Simulation summary

Compound, Symmetry, System, measured, Theory, Remark, Formation enthalpy [eV/atom]
ZrSi5Ge6, P3m1, -, -, GGA-PBEsol, -, 0.14
MgHgSeTe, R3m, -, -, DFT-LDA, -, -0.62
O₂Sn, No. 154, -, "O2Sn (tetragonal, P42/mnm): formation enthalpy = -577.6 kJ/mol (298.15 K)", GGA-PBE, -, -1.33
Br₂ClCuK₂, No. 156, -, -, GGA-PBE, -, -1.24
Ge₂Ni₃Zn₃, No. 6, -, -, PET-OMat-S (machine-learned potential), -, -0.12
BaPbTi2O6, Imm2, -, -, SevenNet-l3i5+D3(BJ) (machine-learned potential), -, -2.77
LiAgP2Se6, C2, -, -, SCAN, doubtful: it includes the strain energy of another functional's geometry, -0.27
NiRh₅, No. 187, -, -, GGA-PBE, -, 0.06
MoReS₆, No. 83, -, -, GGA-PBE, -, -0.24
Be₂Cl₆Zn, No. 21, -, -, GGA-PBEsol, -, -1.27
SnPbSeTe, Pmm2, -, -, PET-OMat-S (machine-learned potential), -, -0.40
La₂Sb, No. 139, -, "formation enthalpy = -293.8 kJ/mol (300 K, direct-reaction isoperibol calorimetry)", GGA-PBE, -, -0.91
wurtzite MgO, No. 186, -, "MgO (periclase, Fm-3m): formation enthalpy = -601.7 kJ/mol (298 K, coarse crystals)", DFT-LDA, -, -2.92
Au₃Ga, No. 221, -, -, PET-OMAD-S (machine-learned potential), -, -0.06
KRbTe₃, No. 36, -, -, DFT-LDA, doubtful: it includes the strain energy of another functional's geometry, -0.69
GeHfO₈SiSn, No. 44, -, -, r²SCAN, doubtful: it includes the strain energy of another functional's geometry, -2.52
PdSnTh, No. 216, -, -, r²SCAN, -, -0.96
ordered AlSe₀.₈₇₅S₀.₁₂₅, No. 6, -, -, r2SCAN+D3(BJ), -, -0.84
VRuSi, P-62m, -, -, GGA-PBE, -, -0.47
InGaNAs, P3m1, -, -, GGA-PBEsol, -, -0.04
Ga₂InSb₃, No. 186, -, -, revPBE, doubtful: it includes the strain energy of another functional's geometry, -0.13
BrCdCsI₂, No. 69, -, -, DFT-LDA, -, -1.29
Ag₆MoO₈Si, No. 146, -, -, GGA-PBEsol, doubtful: it includes the strain energy of another functional's geometry, -0.97
ordered SbBrCl₀.₅I₁.₅, -, nanosheet, -, GGA-PBE, -, -0.65